Calculated properties

Task: estimate the PBEsol+DMFT result for orthorhombic Pd₆CoAl₂ in Fmmm (-1% biaxial strain in the (001) plane).
Answer: calculated E_gap 0.00 eV

Q: What does HSE12 give for monoclinic La₃Cu₂Cd₄ in C2/m?
A: The calculated E_gap is 0.00 eV.

Q: What does DFT-LDA give for orthorhombic MgIrSn₂ in Cmcm (-3% uniaxial strain along [001])?
A: The calculated E_gap is 0.00 eV.

Task: estimate the r2SCAN meta-GGA result for orthorhombic Fe₂CoPt₃ in Cmmm (at 10 GPa).
Answer: calculated E_gap 0.00 eV

Q: What does HSE06 hybrid DFT give for orthorhombic Cd₄MgHgSe₄Te₂ in Pmm2 (at 4.5 GPa)?
A: The calculated E_gap is 1.32 eV.

Measurements on unstrained GaTe (C2/m) find a band gap of 1.66 eV (298 K).
Q: What does vdW-DF-cx give for NaCl-type GaTe (-0.75% uniaxial strain along [001])?
A: The calculated E_gap is 0.00 eV.

Task: estimate the HSE06 hybrid DFT result for HfSi4C4Sn in Cm (-3% biaxial strain in the (001) plane).
Answer: calculated E_gap 0.00 eV

Task: estimate the PBEsol+D3(BJ)+SOC result for rhombohedral SnC in R3̄m (on the lattice of GeC).
Answer: calculated E_gap 0.00 eV

Task: estimate the HSE12s result for monoclinic MgV₅O₁₂ in C2 (+2% uniaxial strain along [100], other dimensions held).
Answer: calculated E_gap 1.81 eV

In experiments on PtO2 (P-3m1), the band gap is 1.3 eV (film, optical).
Task: estimate the HSE06 hybrid DFT result for pyrite-type PtO₂ (-2.4% biaxial strain in the (111) plane).
Answer: calculated E_gap 1.05 eV

Q: What does GGA-PBEsol give for monoclinic Y₂Mn₂Ga₂Si in C2/m?
A: The calculated E_gap is 0.00 eV.

Task: estimate the SCAN result for orthorhombic InAl₄P₂As₃ in Imm2 (on the lattice of InGa4P2As3).
Answer: calculated E_gap 1.27 eV

Q: What does HSE06 hybrid DFT give for AlB2-type ZrB₂ (-2% uniaxial strain along [1-100])?
A: The calculated E_gap is 0.00 eV.

Experiment gives TiSe2 (1T, normal state (1x1x1), P-3m1) a band gap of 0.08 eV (300 K, ARPES).
Task: estimate the r2SCAN meta-GGA result for TiSe2 in Pbcn.
Answer: calculated E_gap 0.19 eV

Task: estimate the r2SCAN meta-GGA result for MgCuAgI4 in Ama2.
Answer: calculated E_gap 2.34 eV

Task: estimate the OFR2 result for L12 ZrPt₃.
Answer: calculated E_gap 0.00 eV

Q: What does GGA-PBEsol give for orthorhombic Al₂GaPAs₂ in Imm2 (+4.5% shear strain between [100] and [001])?
A: The calculated E_gap is 1.10 eV.

Task: estimate the HSE06 hybrid DFT result for hexagonal Sr₃Sb₂P in P6̄2m (+1.2% shear strain between [1-100] and [11-20]).
Answer: calculated E_gap 0.45 eV

Task: estimate the HSE06 hybrid DFT result for rhombohedral InAl₆As₃Sb₄ in R3m.
Answer: calculated E_gap 0.57 eV

Task: estimate the HSE06 hybrid DFT result for monoclinic Mo₃WO₁₂ in Cm (+3% biaxial strain in the (001) plane).
Answer: calculated E_gap 3.44 eV

Task: estimate the GGA-PBEsol result for Pb2CdS3 in I4/mmm (+1.5% biaxial strain in the (110) plane) (remark: doubtful: the gap is so narrow that the bands may be crossed or inverted).
Answer: calculated E_gap 0.02 eV

Task: estimate the PBEsol+D3(BJ) result for monoclinic C₄H₁₀F₄GeS₂ in P2₁/c (at 4.5 GPa).
Answer: calculated E_gap 4.60 eV

Task: estimate the r2SCAN meta-GGA result for tetragonal CrGaBr₂F in P4/mmm (spins ferromagnetic).
Answer: calculated E_gap 0.00 eV

Task: estimate the GGA-PBEsol result for orthorhombic SrV₂O₄ in Cmcm.
Answer: calculated E_gap 0.00 eV

Task: estimate the MS-PBEl result for tetragonal Mn₈Ge in I4/mmm (-0.8% biaxial strain in the (001) plane).
Answer: calculated E_gap 0.00 eV

Q: What does DD-RSH-CAM give for Li2CdSTe in P3m1 (+1.5% biaxial strain in the (0001) plane)?
A: The calculated E_gap is 2.71 eV.

Task: estimate the HSE06 hybrid DFT result for Cr4SbP7 in P1 (at 10 GPa).
Answer: calculated E_gap 0.00 eV

Task: estimate the HSE06 hybrid DFT result for monoclinic MnReB₈ in P2/m (on the lattice of MnFeB8).
Answer: calculated E_gap 0.00 eV

Q: What does vdW-DF-cx give for triclinic Ag₂HgGeSe₂Te₂ in P1 (P1 order with 67% unlike pairs)?
A: The calculated E_gap is 0.00 eV.

Task: estimate the DFT-LDA result for rhombohedral CuPbF₆ in R3̄.
Answer: calculated E_gap 0.00 eV

Task: estimate the HSE06 hybrid DFT result for hexagonal KErS₂ in P6₃/mmc.
Answer: calculated E_gap 3.22 eV

Q: What does HISS+SOC give for Ti2GaN in P63/mmc (+0.8% uniaxial strain along [1-100])?
A: The calculated E_gap is 0.00 eV.